Q: What does r2SCAN+rVV10 give for the (100) face of lead titanium oxide Pb3Ti2O7 (No. 139) (atoms: as cut, against: Si)?
A: The ionisation energy I at the semilocal level is 4.79 eV and the CBM depth below vacuum (semi-local functional) is 3.02 eV.

Task: estimate the r2SCAN+rVV10 result for BaSn2O2(OH)2 (No. 11).
Answer: formation enthalpy -1.76 eV atom⁻¹

Q: What does derived from a search for surface states (r2SCAN) give for the magnesium zinc sulfide MgZn2S3 (No. 36) (remark: may differ on a face or cut of like energy)?
A: The surface-to-bulk band gap ratio (semilocal DFT) is 100 %.

Task: estimate the r2SCAN+U+rVV10 result for the (011) surface of post-perovskite Fe2O3 (Cmcm).
Answer: ionization energy 6.81 eV
As measured, Fe2O3 (hematite (alpha, corundum type), R-3c) has an ionisation energy of 6.6 eV (film, photoelectron spectroscopy).

Task: estimate the r2SCAN result for the Mg interstitial in rock-salt InP (No. 225).
Answer: partial atomic volume of a single added Mg atom 26.7 Å^3 and change in total magnetic moment of the cell on adding one Mg atom 0.00 μ_B

Q: What does r2SCAN+rVV10 give for the tantalum indium arsenide TaIn15As16 (No. 217)?
A: The cell volume per atom is 28.0 A^3/atom.

Task: estimate the r2SCAN result for LuTiTaO6 (Pna21).
Answer: magnetic moment per atom 0.00 μ_B/atom

Q: What does r2SCAN+rVV10 give for the silver cadmium indium sulfide AgCd3InS5 (No. 1)?
A: The B_0 is 62 GPa.

Task: estimate the r2SCAN result for the (001) face of Mg2AlO2(BO3) (No. 55).
Answer: γ_surf 1.23 J/m2

Q: What does r2SCAN give for a neutral N-site vacancy in Ti4AlSiN2 (No. 187)?
A: The vacancy-induced Δμ_tot is 0.00 μ_B.

Q: What does r2SCAN give for intermetallic Pd3Zn (No. 221)?
A: The formation enthalpy is -0.31 eV atom⁻¹.

Q: What does r2SCAN+rVV10 give for the strontium indium arsenide SrIn2As2 (No. 194)?
A: The calculated smallest direct gap is 0.10 eV.